Calculated properties

Compound	Space group	Case	Theory	Remark	Result	observed
(201̄) monoclinic Al1 Ba1 Mg11 surface	#12	-	r²SCAN	-	γ_surf 0.8 J m-2	-
(110) orthorhombic Al1 Fe14 Mn1 surface	#65	-	r²SCAN	-	γ_surf 2.5 J m-2	-
(110) monoclinic Co2 Th5 surface	#15	spin polarization neglected	r²SCAN	perhaps lowered by a distortion	γ_surf 1.3 J m-2	-
(0001) rhombohedral As2 Ge3 Se6 surface	#166	-	band alignment in G0W0 (on r2SCAN's bands)	the crystal distorts in a learned potential	ionization energy (G0W0) 5.22 eV; G0W0 electron affinity of the most stable surface 4.72 eV	-
(011) orthorhombic Ga8 Ir3 Tb3 surface	#71	-	r²SCAN	-	γ_surf 1.4 J m-2	-
orthorhombic N1 Si1 Ta3	#63	-	r²SCAN	-	net magnetic moment μ 0.0 μ_B/atom	-
(011̄5) rhombohedral Cu3 Mg2 Pd1 surface	#166	-	r²SCAN	-	E_vac − EF 4.2 eV	-
ZnTe	F-43m	(110) surface	HSE06, as a correction to r2SCAN+rVV10	-	HSE06 ionization potential 5.63 eV; EA (HSE06) 3.31 eV	ionisation energy = 5.76 eV ((110) face); ZnTe (F-43m): electron affinity = 3.5 eV (approximate value)
tetragonal Ba1 Ga1 Mg2 Si1	#107	-	r²SCAN	-	bulk modulus B 47 GPa	-
Heusler MgNi₂In	-	-	r²SCAN	-	bulk modulus B 122 GPa	-
monoclinic Cu(CO)(HSO₄)	#14	(100) surface	r2SCAN+rVV10	-	γ_surf 0.1 J m-2	-
stannite Cu₂HgSnSe₄	-	-	r2SCAN+rVV10	-	average sound velocity vm 1.99 km s⁻¹; maximum sound velocity over all directions 3.97 km s⁻¹; lowest elastic wave velocity along any direction 1.37 km s⁻¹; polycrystalline acoustic impedance 24.4 MRayl; amorphous limit of the lattice thermal conductivity at room temperature from the Cahill model 0.47 W/mK	-
Cu2ZnSiSe3S	Cm	-	r²SCAN	-	volumetric mass density 5.02 g/cm^3; E_hull (compound itself excluded from the hull) 10 meV per atom; cohesive energy 3.59 eV atom⁻¹	-
(100) orthorhombic Ge2 Mn1 Se4 surface	#62	-	r²SCAN	-	γ_surf 0.1 J m-2	-
orthorhombic Cu1 Nb2 O6	#60	-	a search for hops corrected in HSE06 (with a learned potential, which alone relaxed some or all structures)	here with no correction for the supercell's size	V_O hopping barrier E_mig for the easiest percolating pathway at the HSE06 level 1.30 eV	-
monoclinic Mg₂As₂O₇·2H₂O	#14	-	r²SCAN	-	V/N 10 A^3/atom	volume = 10.29 Å³/atom (296 K, diffraction)
cubic F6 Hg2 Ni2 O1	#227	element: Ni	r2SCAN+U+V (U and V by linear response)	-	highest r2SCAN+U+V on-site magnetic moment 1.76 Bohr magnetons	-
(010) orthorhombic Rh3 Si1 Zn2 surface	#65	-	PET-MAD, on structures that it relaxed and DFT didn't	on the RhZn side of (010), next to Rh	dissociation barrier of adsorbed H₂ (MLIP, on MLIP-relaxed structures) 0.01 eV; transition-state energy ETS for dissociative adsorption of H₂ (ML force field for both relaxation and energies) -0.49 eV; H₂ dissociation final-state energy EFS (adjacent fragments, ML potential energies and geometries) -0.69 eV	-
tetragonal Co2 Sn1 Zr1	#123	-	r²SCAN	-	volumetric mass density 8.43 g/cm^3; E_hull (compound itself excluded from the hull) 227 meV per atom; cohesive energy 4.77 eV atom⁻¹; DOS at the Fermi level 0.15 per eV per atom	Co2 Sn1 Zr1 (AlCu2Mn type, Fm-3m): density = 8.99 g/cm³ (X-ray density)
orthorhombic Ga2 O5 Ra2	#61	-	r²SCAN	-	V/N 17 A^3/atom	-
monoclinic Hf1 S1 Se2	#11	-	HSEsol	-	theoretical band gap 1.1 eV	-
Ba3Fe2WO9	P63/mmc	-	r²SCAN	-	V/N 13 A^3/atom	-
Bi4Te5Se	C2/m	-	r2SCAN+rVV10	-	formation energy -0.2 eV atom⁻¹	-
monoclinic C5 Hf1 Zr5	#12	spin polarization neglected	r²SCAN	-	formation energy -0.9 eV atom⁻¹	-